[HSE06] MgCaSi (space group F-43m): theoretical smallest valence-to-conduction band gap at the same k-point = 1.708 eV [experiment: MgCaSi (Pnma): band gap 0.26 eV (photoemission)]
[r2SCAN+rVV10] YTeH (space group P-6m2), -3.6% uniaxial strain along [0001], other dimensions held: theoretical smallest valence-to-conduction band gap at the same k-point = 1.759 eV
[HSE06] rock-salt CaO, +3% uniaxial strain along [110], other dimensions held: theoretical smallest valence-to-conduction band gap at the same k-point = 5.598 eV [experiment: unstrained CaO (NaCl structure, Fm-3m): smallest direct gap 6.88 eV (2 K, at X)]
[LDA] TlAsF6 (space group R-3), +1.5% biaxial strain in the (11-20) plane: theoretical smallest valence-to-conduction band gap at the same k-point = 4.915 eV
[RS-DDH] BaSWO6 (space group P3): theoretical smallest valence-to-conduction band gap at the same k-point = 5.840 eV
[SCAN+rVV10] half-Heusler ZnLiAs (space group F-43m), +2% uniaxial strain along [110], other dimensions held: theoretical smallest valence-to-conduction band gap at the same k-point = 0.987 eV [experiment: unstrained ZnLiAs (F-43m): band gap 1.51 eV (300 K, optical absorption edge)]
[evGW0@r2SCAN] In2YCsBr6 (space group R3): theoretical smallest valence-to-conduction band gap at the same k-point = 5.526 eV
[MS-B86bl] GaAl2P3 (space group P3m1): theoretical smallest valence-to-conduction band gap at the same k-point = 2.421 eV
[HSE06] CuGeAsS (space group R3m) (remark: doubtful): theoretical smallest valence-to-conduction band gap at the same k-point = 0.330 eV
[evGW0@PBEsol] Al4S4BrClI2 (space group P1): theoretical smallest valence-to-conduction band gap at the same k-point = 3.823 eV
[WC+SOC] ScKS2 (space group R-3m): theoretical smallest valence-to-conduction band gap at the same k-point = 2.366 eV
[r2SCAN+rVV10] InAgTe2 (space group I-42d), +2.25% uniaxial strain along [110], other dimensions held: theoretical smallest valence-to-conduction band gap at the same k-point = 0.507 eV [experiment: unstrained InAgTe2 (I-42d): smallest direct gap 1.12 eV (300 K, absorption)]